First-principles data

compound; symmetry; case; theory; remark; result; expt.
rhombohedral LaAlO3; -; H–vacancy defect pair (H_i–V_Al); HSE06; a level of v_Al–H_i may be missing; "metastable (-/2-) double acceptor level above the valence band 0.86 eV; metastable (-/2-) double acceptor level below the conduction band 4.60 eV"; -
Cu2HgGeTe2S2; Fmm2; hole-type charge carriers; HSE06+SOC; -; "thermopower at 600 K for a doping level of 1e+18 cm⁻³ 296 μV/K; thermopower at 600 K for a doping level of 1e+19 cm⁻³ 380 μV/K; thermopower at 600 K for a doping level of 1e+20 cm⁻³ 223 μV/K; thermopower at 600 K for a doping level of 1e+21 cm⁻³ 110 μV/K"; -
VRh/SiGe(100) stack; -; -; r²SCAN; -; interfacial energy -0.04 J/m^2; -
SrIr2Zn9; I4_1/amd; -; r²SCAN; -; "main component Vzz of the EFG tensor at Ir 15.0 ×10²¹ V/m²; asymmetry parameter η of the Ir EFG tensor 0.65"; -
BiCuO3; Pnma; neutral Bi monovacancy, Bi-rich; r²SCAN; ends as another defect, in which one Cu atom has moved into the empty site; change in total magnetic moment 1 μ_B; -
IrZn8Ga2; C2/m; -; r²SCAN; -; "main component Vzz of the EFG tensor at Ir 11.5 ×10²¹ V/m²; asymmetry parameter η of the Ir EFG tensor 0.39; absolute value of eQV_zz/h at the iridium nucleus 227 MHz; frequency of the uppermost Ir NQR line 116 MHz"; -
a-SiO2; -; Zn substitutional on Si; HSE06; "this method missed its lab check; a learned potential made the glass; HSE06 spreads holes too much in silica; often inside a band"; spread (1σ) across sites of the vertical defect level above Ev for charge 0 to -1 0.11 eV; -
RbKCoO3; P2_1/m; -; r2SCAN+SOC; -; m_orb(Co) for M ∥ [1 0 −0.82] 0.044 μ_B; -
wurtzite AgI; -; on the r2SCAN+rVV10 structure; an optimally tuned hybrid with spin-orbit coupling; -; calculated band-gap energy 3.09 eV; band gap = 2.8 eV
Sc2Cr2C3; C2/m; -; r2SCAN+SOC; -; "anisotropy constant K 0.032 MJ/m³; E_MAE 0.0083 meV per magnetic atom"; -
BaPt2Ge2; Cmcm; -; r²SCAN; -; "main component Vzz of the EFG tensor at Pt 22.7 ×10²¹ V/m²; asymmetry parameter η of the Pt EFG tensor 0.46"; -
CsAlF4·2H2O; C2/c; at 300 K; r²SCAN; -; anharmonic linewidth/frequency (heat-capacity-weighted, %) 5.0; -